Calculations on antifluorite Li2S (Fm-3m) with DFT-HSE06 yield a theoretical E_g^dir of 5.36 eV.
With r2SCANh, we obtain for Cd₂Sb₂Sr (P-3m1) a theoretical E_g^dir of 0.78 eV.
With r2SCAN+D4, we obtain for 3R-CuFeO₂ a theoretical E_g^dir of 0.77 eV.
With revPBE+D3, we obtain for B₃Ca₅FO₉ (Cm) a theoretical E_g^dir of 4.59 eV.
When Sr2CdGe2OS6 (P-421m) is measured, the band gap is 3.62 eV (optical). Calculations on Sr2CdGe2OS6 (P-421m) (on the r2SCAN structure) with GLLB-SC yield a theoretical E_g^dir of 4.25 eV.
With r2SCAN0, we obtain for livingstonite (HgS₈Sb₄) (on the r2SCAN+rVV10 structure) a theoretical E_g^dir of 2.62 eV.
Calculations on Ge₂Na₂Se₆Zn (I4/mcm) with DFT-HSE06 yield a theoretical E_g^dir of 2.58 eV.
Experiment gives Nb2NiO6 (Pbcn) a band gap of 2.2 eV (columbite-type orthorhombic). With DFT-r2SCAN, we obtain for columbite Nb₂NiO₆ a theoretical E_g^dir of 2.44 eV.
As measured, YTaO4 (C2/c) has a band gap of 5.0 eV (transmittance). With G0W0@PBE, we obtain for M'-YTaO4 (P2/c) (on the r2SCAN structure) a theoretical E_g^dir of 6.50 eV.
With rev-vdW-DF2, we obtain for CaTiSiO5 (C2/c) a theoretical E_g^dir of 3.12 eV.
Calculations on GaCl3 (C2/m) with AM05 (remark: it relaxed far from the starting structure) yield a theoretical E_g^dir of 4.80 eV.
Experimentally, AuITe (P21/c) has an optical gap of 0.9 eV (approximate value, spectral reflectance). Calculations on AuITe (P2₁/c) (on the r2SCAN+rVV10 structure) with DD-RSH-CAM with spin-orbit coupling yield a theoretical E_g^dir of 1.33 eV.
Calculations on Se₃Zr (P2₁/m) (on the r2SCAN+rVV10 structure) with mTASK yield a theoretical E_g^dir of 1.40 eV.
With DFT-HSE06, we obtain for SrGa2O4 (P21/c) a theoretical E_g^dir of 4.92 eV.
Experiment gives Ag8GeS6 (Pna21) a band gap of 1.39 eV (single crystal, photocurrent quantum yield spectra). Calculations on orthorhombic Ag₈GeS₆ with optB86b-vdW (remark: it relaxed far from the starting structure) yield a theoretical E_g^dir of 0.53 eV.
In the lab, O3Sm2 (B-form, C2/m) shows an optical gap of 5.04 eV (film, 298 K, UV absorption edge). Calculations on O₃Sm₂ (C2/m) (on the r2SCAN structure) with DD-r2SCANH (remark: 4f levels left out) yield a theoretical E_g^dir of 6.36 eV.
Calculations on LiCa3OsO6 (R-3c) with DFT-r2SCAN yield a theoretical E_g^dir of 1.52 eV.
Calculations on Cs₂Sb (Pnma) (on the r2SCAN+rVV10 structure) with G0W0@HSE06 yield a theoretical E_g^dir of 1.44 eV.
When LiCuVO4 (Imma) is measured, the optical gap is 2.15 eV (single crystal, along b, ellipsometry on cooling). Calculations on LiCuVO4 (Imma) with r2SCANh yield a theoretical E_g^dir of 2.61 eV.
Measurements on ZrSnS3 (Pnma) find a band gap of 1.21 eV (powder, optical measurement). Calculations on ZrSnS3 (Pnma) with optB88-vdW yield a theoretical E_g^dir of 1.01 eV.
Calculations on CoFe₂O₄ (Imma) with PBE0 yield a theoretical E_g^dir of 2.95 eV.
In experiments on Ti3O5(OH)2 (layered trititanate, C2/m), the band gap is 3.65 eV (nanostructure, UV-vis diffuse reflectance). With CAM-B3LYP, we obtain for Ti3O5(OH)2 (C2/m) (on the r2SCAN+rVV10 structure) a theoretical E_g^dir of 8.02 eV.
Calculations on trigonal Bi₂Mg₃ with DFT-r2SCAN yield a theoretical E_g^dir of 0.41 eV.
With PBE0, we obtain for orthorhombic N₅Ta₃ a theoretical E_g^dir of 3.16 eV.